{"compound": "AlBP2", "space_group": "P3m1", "method": "r²SCAN", "E_form [eV per atom]": -0.29}
{"compound": "PI3", "system": "sheet", "method": "HSE", "calculated bandgap [eV]": 2.68}
{"compound": "MoRu2Co", "space_group": "P-6m2", "method": "LAK", "electronic DOS in a window of about ±0.2 eV centered on the Fermi energy [states/eV per atom]": 0.873, "spin polarisation near the Fermi level [%]": -24.92, "highest spin moment of any atom [μB]": 1.975}
{"compound": "TiMo2Ni9", "space_group": "R3m", "system": "-1% [0001] uniaxial strain", "method": "LDA", "electronic DOS in a window of about ±0.4 eV centered on the Fermi energy [states/eV per atom]": 0.908}
{"compound": "ordered Ge0.75Si0.25", "space_group": "P-6m2", "system": "-2% [0001] uniaxial strain", "method": "GGA-PBEsol", "softest optical mode frequency at q = 0 (negative if unstable) [cm⁻¹]": 46.09}
{"compound": "Fe3Co2Pt", "space_group": "P2/m", "method": "GGA-PBE", "electronic DOS in a window of about ±0.2 eV centered on the Fermi energy [states/eV per atom]": 0.747, "spin polarisation near the Fermi level [%]": -53.82, "highest spin moment of any atom [μB]": 2.746}
{"compound": "MnFePtNi9", "space_group": "Amm2", "method": "GGA-PBEsol", "atomic volume [Å³/atom]": 11.1}
{"compound": "PtCoNi2Ge2Si2", "space_group": "Pm", "system": "(010) in-plane biaxial strain of -1.5%", "method": "GGA-PBEsol", "distance from nickel to the furthest atom in its first coordination sphere [Å]": 2.798, "out-of-plane strain ε⊥ for the (010) orientation [%]": 2.044}
{"compound": "anatase-type zirconium dioxide", "method": "HSE06@PBE", "calculated bandgap [eV]": 5.87, "measured": "ZrO2 (phase not stated): band gap 5.8 eV (indirect)"}
{"compound": "NaHgP", "space_group": "P63mc", "method": "r²SCAN", "atomic volume [Å³/atom]": 25.5}
{"compound": "ordered Mg0.5Zn0.5O", "space_group": "P3m1", "method": "PBE+D3(BJ)", "calculated minimum vertical band gap [eV]": 1.790, "measured": "Mg0.5Zn0.5O (alloy, P63mc): band gap 4.5 eV (film)"}
{"compound": "RhPt3O8", "space_group": "P2/m", "method": "vdW-DF2", "net magnetization [μB/atom]": 0.08}
{"compound": "InP", "space_group": "P-6m2", "method": "r²SCAN", "density [g/cc]": 5.604, "mean nearest-neighbour distance [Å]": 2.790, "lattice parameter a [Å]": 3.828, "c-axis length [Å]": 3.404, "shortest interatomic distance involving In [Å]": 2.790, "measured": "InP (F-43m): density 4.8 g/cm³ (given as specific gravity)"}
{"compound": "h-BN", "space_group": "P63/mmc", "system": "+1.5% uniaxial strain along [1-100], other dimensions held", "method": "PBE0", "calculated bandgap [eV]": 5.44, "measured": "unstrained BN (hexagonal (α-BN), P63/mmc): band gap 6.0 eV (approximate)"}
{"compound": "Eu2ZnAl3", "space_group": "R-3m", "method": "MACE-MPA-0 (machine-learned potential)", "bulk elastic modulus [GPa]": 52}
{"compound": "NbIrCoNi", "space_group": "Pmmm", "method": "GGA-PBE", "electronic DOS in a window of about ±0.2 eV centered on the Fermi energy [states/eV per atom]": 0.597, "mean Fermi speed [10⁵ m/s]": 2.979, "spin polarisation near the Fermi level [%]": -49.82, "highest spin moment of any atom [μB]": 0.616}